Computed values

compound; space group; case; functional; result; experiment
Pb2OF2; P42/nmc; -; PBEsol; V/N 19.0 Å3/atom; volume 19.02 Å³/atom (diffraction)
orthorhombic K3NbSe2Te2; Fmm2, #42; -; HISS; calculated band gap 2.26 eV; -
tetragonal ErZrBi; P4/nmm, #129; -; r2SCAN; "spin polarisation in the vicinity of the Fermi level -70.59 %; maximum spin magnetic moment on a single atom 2.550 Bohr magnetons"; -
Mg2SnSiAs4; I-42m; -; r2SCAN; V/N 25.3 Å3/atom; -
post-perovskite magnesium metagermanate; Cmcm, #63; -1% biaxial strain in the (100) plane; PET-OMAD-S (machine-learned potential); V/N 9.0 Å3/atom; unstrained MgGeO3 (C2/c): volume 10.88 Å³/atom (293 K, diffraction)
rhombohedral InGaAl5P7; R3m, #160; +1% biaxial strain in the (0001) plane; r2SCAN; "m_h* (harmonic average over directions) 0.410 m_0; ΔE vs. the undeformed cell 2.491 meV atom⁻¹; mean in-plane normal stress in the tension-positive convention 1.855 GPa"; -
Ca4Co3Ir3Pb2; R-3m; +1% biaxial strain in the (0001) plane; r2SCAN; "length of lattice vector a 5.546 Å; cell parameter along the c axis 26.91 Å; mass density 9.230 g/cm³; avg. NN distance r_NN 2.858 Å; shortest Ca–X distance (X in the first shell) 3.024 Å; maximum distance from Ca to its first-shell neighbors 3.549 Å"; -
trigonal SrScAg2Ga2; P-3m1, #164; -; SevenNet-l3i5 (machine-learned potential); E_form -0.42 eV atom⁻¹; -
monoclinic Mn2PtNi6; C2/m, #12; -; PBEsol+DMFT; calculated band gap 0.00 eV; -
monoclinic ordered SnSe0.5Te0.5; Cm, #8; -; B3LYP; calculated band gap 1.20 eV; -
monoclinic C6H6S6; P21/c, #14; -; r2SCAN+D4; V/N 13.4 Å3/atom; volume 13.81 Å³/atom (293 K, diffraction)
cubic Mo3IrN; Pm-3m, #221; on the lattice of Cr3IrN; LDA (VWN); density of electronic states g(E) within roughly 0.2 eV on either side of the Fermi level 0.661 states/eV per atom; -